Simulation summary

| crystal | symmetry | case | theory | remark | result | experiment |
|---|---|---|---|---|---|---|
| rhombohedral Cl6 Cu2 Sn1 | R3 | - | rVV10 | - | softest optical mode frequency at q = 0 (negative if unstable) 62.50 1/cm | - |
| orthorhombic Mo1 Nb2 S4 Se4 W1 | Pmm2 | - | BEEF-vdW | - | mean atomic volume 22 Å³ per atom | - |
| LaCo2B2 | I4/mmm | - | r2SCAN+SOC | - | mean atomic volume 13 Å³ per atom | - |
| V4MoC4 | I4/m | - | PBEsol | - | bulk modulus B 275 GPa | - |
| rhombohedral Cd2 Li2 P1 Sb1 | R3m | - | PBEsol | - | second-order elastic constant C44 28.54 GPa; Poisson's ratio from the Hill-averaged bulk and shear moduli 0.258; v_L (polycrystal) 4.147 km s⁻¹; v_t (polycrystal) 2.369 km s⁻¹; θ_D^el 283.2 K | - |
| monoclinic Cd2 Hg1 S1 Te2 | C2 | - | PBEsol | - | density 7.281 g cm⁻³; average nearest-neighbor distance 2.630 Å; lattice parameter along the a axis 7.339 Å; lattice constant b 4.444 Å; cell length c 9.978 Å; lattice angle β of the conventional cell 92.61 degrees | - |
| tetragonal Cr3 Sb8 W1 | P422 | biaxial ε_∥ = -1.2%, (110) plane | r2SCAN | - | softest optical mode frequency at q = 0 (negative if unstable) 48.69 1/cm | - |
| hexagonal C1 Si3 | P6̄m2 | +2.25% biaxial strain in (0001), no Poisson relaxation | LDA | - | density of states within about 0.2 eV of the Fermi energy 0.138 states/eV per atom | - |
| ScSO | Cmce | - | r2SCAN+rVV10 | - | ΔE_f -2.8 eV/atom | - |
| orthorhombic Ga2 In1 N1 Sb2 | Imm2 | - | PBEsol | - | mean atomic volume 23 Å³ per atom | - |
| tetragonal Al1 Cu1 In4 S8 | P4̄2m | in the unit cell of CuIn₄AlSe₈ | PET-OMat-S (machine-learned potential) | without LO-TO splitting | maximum zone-center phonon frequency (no LO-TO splitting) 393 1/cm | - |
| Cu2HgSiSe3S | Cm | - | r2SCAN | - | conduction-band effective mass 0.09 m_e | - |
| hexagonal Al1 Cu6 Mg1 | P6̄m2 | in the unit cell of Cu₆ZnAl | r2SCAN | - | electron-phonon resistivity at 300 K 5 μΩ cm | - |
| trigonal Al1 Ga5 N6 | P3m1 | - | GAM | - | calculated lowest direct band-gap energy E_dir 2.287 eV | - |
| Zn2GeO4 | I-42m | - | r2SCAN | without LO-TO splitting | maximum zone-center phonon frequency (no LO-TO splitting) 757 1/cm | Zn2GeO4 (R-3): highest zone-centre phonon 802 cm⁻¹ (micro-Raman) |
| SrRuIrAs2 | I-4m2 | on the lattice of BaRuIrAs2 | r2SCAN+SOC | - | calculated energy band gap 0.0 eV | - |
| orthorhombic C1 N2 Nb2 W1 | Amm2 | - | r2SCAN | - | mean atomic volume 11 Å³ per atom | - |
| CaV2O6 | C2/m | +1% uniaxial strain along [001], other dimensions held | HSE06 | - | calculated lowest direct band-gap energy E_dir 4.522 eV | - |
| monoclinic As2 Cd2 P1 Sb1 Si2 | C2 | - | PBEsol | - | v_L (polycrystal) 4.640 km s⁻¹; v_t (polycrystal) 2.502 km s⁻¹; θ_D^el 287.1 K | - |
| monoclinic Al2 In1 N5 Sc2 | C2/m | biaxial ε_∥ = -1%, (001) plane | PBEsol | without LO-TO splitting | maximum zone-center phonon frequency (no LO-TO splitting) 697 1/cm | - |
| ZrOsSn | P-62m | - | PBEsol | without LO-TO splitting | maximum zone-center phonon frequency (no LO-TO splitting) 253 1/cm | - |
| monoclinic Ag2 Au4 Ca3 Mg3 | Cm | - | HSE06 | - | calculated energy band gap 0.0 eV | - |
| rhombohedral Hf1 Mn1 O3 | R3̄ | - | B3PW91 | - | magnetic moment per atom 0.0 μ_B/atom | - |
| MgZnS2 | P3m1 | - | RS-DDH | - | calculated energy band gap 4.1 eV | - |